First-principles data

## Cd₆SeTe₅ (I222)
r2SCAN meta-GGA results
remark: doubtful: it includes the strain energy of another functional's geometry
formation enthalpy: -0.48 eV/atom

## CCr₂ (I4/mcm)
SevenNet-l3i5 (machine-learned potential) results
formation enthalpy: -0.13 eV/atom

## SrAs2S6 (P-31m)
PET-OMAD-S (machine-learned potential) results
formation enthalpy: -0.34 eV/atom

## H₆LiRb₂Rh (P3̄m1)
TM results
remark: doubtful: it includes the strain energy of another functional's geometry
formation enthalpy: -0.40 eV/atom

## CuSb₂Yb (P4/nmm)
DFT (PBEsol) results
formation enthalpy: -0.57 eV/atom

## Cs2Tl3I5 (C2/m)
PET-MAD-S 1.6+D3(BJ) (machine-learned potential) results
formation enthalpy: -1.32 eV/atom

## GdTe3 (Cmcm)
rVV10 results
formation enthalpy: -0.93 eV/atom
experimental value: formation enthalpy -385.9 kJ/mol (298 K, EMF of concentration cells against a GdTe electrode)

## Th2S2SeH2 (R-3m)
optB86b-vdW results
remark: doubtful: it includes the strain energy of another functional's geometry
formation enthalpy: -1.55 eV/atom